Calculated properties

1. Li2TaNbO6 [R3], at 7.5 GPa: DFT (PBE) hole mass (harmonic mean over directions) 1.684 m_e
2. zincblende SiC: SevenNet-0 (machine-learned potential) volume 10.5 Å³/atom; vs measured: volume 10.35 Å³/atom (diffraction)
3. Ga3Al2N5 [I-4m2]: r2SCAN meta-GGA calculated smallest direct gap 3.063 eV; vs measured: Al0.4Ga0.6N (alloy, wurtzite, P63mc): band gap 4.22 eV (film, 295 K, optical transmission)
4. HfSeS [P-3m1], +3% biaxial strain in the (0001) plane: optB88-vdW hole mass (harmonic mean over directions) 0.296 m_e, energy relative to the unstrained cell 19.90 meV/atom, mean in-plane stress, positive in tension 4.287 GPa